{"compound": "Co₄Fe₆NiPd", "space_group": "I4/mmm, no. 139", "method": "PBE", "mean atomic volume [Å^3/atom]": 12}
{"compound": "Ta4SeS", "space_group": "P4mm", "method": "PBE+D3(BJ)", "mean atomic volume [Å^3/atom]": 17}
{"compound": "As₂Na₂Pt", "space_group": "Cmcm, no. 63", "method": "PBE", "mean atomic volume [Å^3/atom]": 23}
{"compound": "ordered PbS₀.₅Te₀.₅", "space_group": "P3m1, no. 156", "method": "MACE-MPA-0 (machine-learned potential)", "mean atomic volume [Å^3/atom]": 32}
{"compound": "CCaFKO₃", "space_group": "P6̄m2, no. 187", "observed": "volume = 14.34 Å³/atom (295 K, diffraction)", "method": "PBEsol", "mean atomic volume [Å^3/atom]": 14}
{"compound": "germanium-IV", "observed": "Ge (Fd-3m): volume = 22.63 Å³/atom (diffraction)", "method": "PBE", "mean atomic volume [Å^3/atom]": 22}
{"compound": "In₄NSb₃", "space_group": "P4̄3m, no. 215", "method": "r2SCAN", "mean atomic volume [Å^3/atom]": 29}
{"compound": "rock-salt barium monotelluride", "observed": "volume = 42.62 Å³/atom (diffraction)", "method": "PET-MAD-S 1.6 (machine-learned potential)", "mean atomic volume [Å^3/atom]": 44}
{"compound": "Li4SiGeO6", "space_group": "Cm", "method": "rigid-ion Morse (force field)", "mean atomic volume [Å^3/atom]": 11}
{"compound": "N₂OSiZr", "space_group": "Cc, no. 9", "method": "MACE-MPA-0 (machine-learned potential)", "mean atomic volume [Å^3/atom]": 16}
{"compound": "ordered Cs₁.₅Rb₁.₅AuGe₄", "space_group": "Pmm2, no. 25", "method": "LDA", "mean atomic volume [Å^3/atom]": 32}
{"compound": "Al₂Ga₃InSb₆", "space_group": "P31m, no. 157", "method": "MACE-MPA-0 (machine-learned potential)", "mean atomic volume [Å^3/atom]": 31}
{"compound": "HgPb₃SeTe₃", "space_group": "Amm2, no. 38", "method": "PBEsol", "mean atomic volume [Å^3/atom]": 32}
{"compound": "orthorhombic barium lead oxide", "observed": "volume = 15.44 Å³/atom (diffraction)", "method": "MS2", "mean atomic volume [Å^3/atom]": 16}
{"compound": "trigermanium tetranitride (Ge₃N₄)", "space_group": "I4̄3d, no. 220", "method": "PET-OMat-S+D3(BJ) (machine-learned potential)", "mean atomic volume [Å^3/atom]": 11}
{"compound": "NRuW", "space_group": "P4/nmm, no. 129", "method": "PBEsol", "mean atomic volume [Å^3/atom]": 11}